Computed values

rutile cobalt(II) fluoride / rVV10 / formation energy: -1.91 eV per atom [experimental value: formation enthalpy -159 kcal/mol (single crystal, 298 K)]
spinel CdCr2S4 [Fd-3m], on the r2SCAN structure / G0W0@r²SCAN with spin-orbit coupling / theoretical band gap: 1.91 eV [experimental value: optical gap 1.6 eV (spinel, 300 K, approximate)]
hausmannite (manganese(II,III) oxide) / optB86b-vdW, under hydrostatic pressure / bulk modulus: 127 GPa [experimental value: bulk modulus 137.4 GPa]
PrRu₄P₁₂ [Im3̄] / vdW-DF3-opt2 / lattice constant a: 8.081 Å [experimental value: a = 8.042 Å (filled skutterudite)]
LaVO₄ (lanthanum vanadate) [P2₁/c] / PBE+U / volume: 14.2 Å³ per atom [experimental value: volume 13.91 Å³/atom (diffraction)]
pyrochlore neodymium zirconate / vdW-DF2 / formation energy: -3.83 eV per atom [experimental value: formation enthalpy -3.8835 eV/atom (298 K)]
γ-copper(I) bromide [F4̄3m], at the r²SCAN equilibrium geometry / HSE06 hybrid DFT / theoretical band gap: 2.14 eV [experimental value: band gap 2.91 eV (zinc blende, 300 K)]
Pb₂MnO₄ [P4̄2₁c] / DFT-LDA / formation energy: -1.60 eV per atom
inverse spinel magnesium ferrite [Imma] / B3LYP / spin moment of Fe: 3.92 μB [experimental value: MgFe2O4 (spinel, Fd-3m): ordered moment 2.48 μB (for Fe, Fe3+ on octahedral B site, 14 mol% Mg on A sites, neutron diffraction)]
K₃B₆O₁₀Cl (KBOC) [R3m] / HSE06 hybrid DFT / formation energy: -2.48 eV per atom
Ca(OH)2 [P-3m1] / r2SCAN meta-GGA / elastic constant C44: 11.9 GPa / elastic constant C66: 37.0 GPa [experimental value: C44 12 GPa (portlandite, single crystal, Brillouin spectroscopy), C66 35 GPa (single crystal, Brillouin scattering)]
BaNiF₄ (barium nickel fluoride) [Cmc2₁] / HSE06 hybrid DFT / volume: 14.9 Å³ per atom [experimental value: volume 14.59 Å³/atom (296 K, diffraction)]
spinel manganese thiochromite [Fd3̄m] / r²SCAN+D3 (remark: D3 may have made this false) / formation energy: -1.16 eV per atom
cubic BaZrO3 [Pm-3m] / r²SCAN+D3 (remark: the highest polar mode's) / TO phonon at Γ: 505 cm⁻¹
In(OH)₃ (indium hydroxide) [R3̄] / DFT (PBEsol) / formation energy: -1.34 eV per atom [experimental value: In(OH)3 (Im-3): formation enthalpy -895 kJ/mol (298 K)]
VAu₂ [Cmcm] / revPBE / formation energy: -0.05 eV per atom